DFT results

rhombohedral magnesium metagermanate (space group R32) / PBE+D3(BJ) / cell volume per atom: 10.0 Å³ per atom [expt.: MgGeO3 (C2/c): volume 10.88 Å³/atom (293 K, diffraction)]
SrInSn (space group P63/mmc) / r²SCAN / cell volume per atom: 31.6 Å³ per atom
trigonal CoNiCu (space group P3m1) / EAM (force field) / cell volume per atom: 11.3 Å³ per atom
tetragonal Cs2SnPbBr6 (space group P4/mmm) / GGA-PBEsol / cell volume per atom: 39.4 Å³ per atom
TaNbC2 (space group C2/m) / GGA-PBE / cell volume per atom: 11.2 Å³ per atom
orthorhombic FeNiB2 (space group Pmn21) / GGA-PBE / cell volume per atom: 8.0 Å³ per atom
Cs2LiGaCl6 (space group R-3m) / MACE-MPA-0 (machine-learned potential) / cell volume per atom: 28.1 Å³ per atom
SrTiO3 (space group P4mm) / SevenNet-0 (machine-learned potential) / cell volume per atom: 12.4 Å³ per atom [expt.: SrTiO3 (Pm-3m): volume 11.85 Å³/atom (diffraction)]
orthorhombic Ag2PdSn (space group Pmn21) / PET-MAD-S 1.6 (machine-learned potential) / cell volume per atom: 17.7 Å³ per atom
trigonal InGaAsSb (space group P3m1) / GGA-PBE / cell volume per atom: 29.7 Å³ per atom
trigonal K2Sn2CTe (space group P3m1) / PET-OMat-S (machine-learned potential) / cell volume per atom: 29.2 Å³ per atom
Mg2CdZnTe2O2 (space group Pm) / GGA-PBEsol / cell volume per atom: 19.6 Å³ per atom
orthorhombic Rb2PdTe2 (space group Immm) / SevenNet-l3i5 (machine-learned potential) / cell volume per atom: 36.4 Å³ per atom
orthorhombic In4GaP2As3 (space group Imm2) / PBE+D3(BJ) / cell volume per atom: 26.4 Å³ per atom
cubic LiIn (space group Pm-3m) / PET-MAD-S 1.6 (machine-learned potential) / cell volume per atom: 19.1 Å³ per atom [expt.: LiIn (Fd-3m): volume 19.53 Å³/atom (diffraction)]
In2Te5 (space group I4/m) / PET-OMat-S (machine-learned potential) / cell volume per atom: 36.9 Å³ per atom [expt.: In2Te5 (C2/c): volume 35.19 Å³/atom (diffraction)]
alpha-germanium selenide / rev-vdW-DF2 / cell volume per atom: 23.4 Å³ per atom [expt.: volume 22.91 Å³/atom (diffraction)]
cubic Sc3AlN4 (space group Pm-3m) / GGA-PBE / cell volume per atom: 10.9 Å³ per atom
monoclinic In5Ga3P3Sb5 (space group Pm) / GGA-PBEsol / cell volume per atom: 28.7 Å³ per atom
cinnabar-type mercury selenide / r²SCAN / cell volume per atom: 27.8 Å³ per atom [expt.: HgSe (F-43m): volume 28.15 Å³/atom (diffraction)]
monoclinic Ag2Ni2Cd3Sn3 (space group Pm) / GGA-PBE / cell volume per atom: 20.5 Å³ per atom
rhombohedral lanthanum oxyfluoride (space group R-3m) / GGA-PBEsol / cell volume per atom: 15.6 Å³ per atom [expt.: volume 15.96 Å³/atom (diffraction)]
In2AlSb2As (space group P3m1) / GGA-PBEsol / cell volume per atom: 30.7 Å³ per atom
zinc-blende beryllium selenide (space group F-43m) / DFT-LDA / cell volume per atom: 16.5 Å³ per atom
monoclinic MgAl5 (space group C2/m) / r²SCAN / cell volume per atom: 16.9 Å³ per atom
Cs2AgBiBr6 (space group P4/mmm) / GGA-PBEsol / cell volume per atom: 35.9 Å³ per atom
monoclinic SnGeSi4O12 (space group C2) / rigid-ion Morse (force field) / cell volume per atom: 14.1 Å³ per atom
Ti2VMoSi8 (space group C222) / r²SCAN / cell volume per atom: 13.4 Å³ per atom
Al2AsSb (space group P3m1) / MACE-MPA-0+D3(BJ) (machine-learned potential) / cell volume per atom: 25.5 Å³ per atom
monoclinic ZnVF5 (space group C2/c) / r²SCAN / cell volume per atom: 12.5 Å³ per atom
orthorhombic CaSi4 (space group Fmmm) / GGA-PBE / cell volume per atom: 18.7 Å³ per atom
TlAlSe2 (space group I4/mcm) / GGA-PBEsol / cell volume per atom: 25.2 Å³ per atom